DFT results

| Compound | Space group | Case | Theory | Remark | Result | experimental value |
|---|---|---|---|---|---|---|
| NiMnFeCl6 | Pnn2 | - | r2SCAN meta-GGA | - | volume 20.5 Å³/atom | - |
| KCuHfTe3 | Cmcm | - | HSE06 hybrid DFT | - | calculated least direct gap 0.32 eV | - |
| W4CoB | I422 | - | r2SCAN meta-GGA | - | volume 13.2 Å³/atom | - |
| V2BO4 | Fd-3m | - | r2SCAN+U | - | largest atomic moment 1.68 μB; magnetisation 0.00 T; size of the spin polarisation at Fermi level 0.0 %; lead of parallel spins over the best other order -337 meV per magnetic atom | - |
| LiMnF5 | Pmmn | - | r2SCAN+rVV10 | - | formation energy -2.81 eV/atom | - |
| WReCo2Si2 | Cmc21 | - | r2SCAN meta-GGA | - | bulk modulus 315 GPa | - |
| Li6Mn5O8 | C2 | - | r2SCAN meta-GGA | - | magnetic moment 0.00 μB/atom | - |
| Ag2PdBr6 | R-3 | - | HSEsol | - | calculated band gap 1.41 eV | - |
| β-BaZn2As2 | I4/mmm | - | r2SCAN+rVV10 | - | volume 22.6 Å³/atom | BaZn2As2 (Pnma): volume 23.19 Å³/atom (diffraction) |
| FeScF6 | R-3 | - | r2SCAN meta-GGA | - | magnetic moment 0.00 μB/atom | - |
| HgInGaSe4 | I-4 | - | HSE06+D3 | - | formation energy -0.58 eV/atom | - |
| LiVO(PO4) (lithium vanadium oxyphosphate) | Cmme | - | r2SCAN+U | - | volume 10.9 Å³/atom | - |
| Lu3C2Cl | P-3m1 | - | r2SCAN meta-GGA | - | density 9.43 g/cm³; cohesive energy 6.06 eV/atom | - |
| EuPt4In | F-43m | - | r2SCAN meta-GGA | - | bulk modulus 160 GPa | - |
| Ti3MoAl2 | I4/mmm | - | r2SCAN meta-GGA | - | magnetic moment 0.00 μB/atom | - |
| MnNi3PtCu | C2 | - | r2SCAN meta-GGA | - | largest atomic moment 3.71 μB; magnetisation 0.97 T; size of the spin polarisation at Fermi level 55 %; lead of parallel spins over the best other order 39 meV per magnetic atom | - |
| CaMnFeGe2 | I-4m2 | - | r2SCAN meta-GGA | - | density 5.47 g/cm³; energy above competing phases 54 meV/atom; cohesive energy 3.93 eV/atom; states at Fermi level 0.24 per eV per atom | - |
| Cs2Ag2TiTe4 | P42/mcm | - | DFT (PBE) | - | density 5.15 g/cm³; energy above competing phases -62 meV/atom; cohesive energy 3.13 eV/atom | - |
| CoIrGe2 | P21/m | without spin polarization | r2SCAN meta-GGA | - | calculated band gap 0.00 eV | - |
| LaScOS2 | P21/m | - | HSE06 hybrid DFT | - | calculated least direct gap 2.77 eV | - |
| Ba2Ni5Ge4 | C2/m | - | r2SCAN meta-GGA | - | density 6.76 g/cm³; energy above competing phases 2 meV/atom; cohesive energy 4.37 eV/atom; states at Fermi level 0.60 per eV per atom | - |
| Sr4Be3Si5 | P-6m2 | without spin polarization | r2SCAN meta-GGA | - | volume 21.8 Å³/atom | - |
| TaNi2 | Fd-3m | without spin polarization | r2SCAN meta-GGA | - | formation energy -0.22 eV/atom | - |
| K2Co3S4 | Ibam | - | r2SCAN meta-GGA | - | volume 21.5 Å³/atom | - |
| TlNiPO4 | Pna21 | - | r2SCAN+U | - | magnetic moment 0.00 μB/atom | - |
| UFeNi | Imma | - | r2SCAN meta-GGA | the crystal is unstable | energy given off in reacting with ice 5.86 eV per molecule | - |
| Cs2PtSn | Cmcm | - | r2SCAN meta-GGA | - | density 5.41 g/cm³; energy above competing phases 123 meV/atom; cohesive energy 2.82 eV/atom; states at Fermi level 0.69 per eV per atom | - |
| Cu4SiAs3P5 | P1 | - | HSE06 hybrid DFT | - | volume 17.6 Å³/atom | - |
| CsSnCl3 (cesium trichlorostannate) | R-3 | - | DFT (PBE) | - | density 2.74 g/cm³; energy above competing phases 18 meV/atom; cohesive energy 3.12 eV/atom | CsSnCl3 (monoclinic, P21/c): density 3.46 g/cm³ (single crystal, X-ray density) |
| HfFeSb | Pnma | - | r2SCAN meta-GGA | - | volume 18.1 Å³/atom | - |
| GeNb2Te4 | P21/c | - | HSE06 hybrid DFT | - | calculated band gap 0.20 eV | - |
| SbAs7 | P1 | - | r2SCAN+rVV10 | - | formation energy 0.04 eV/atom | - |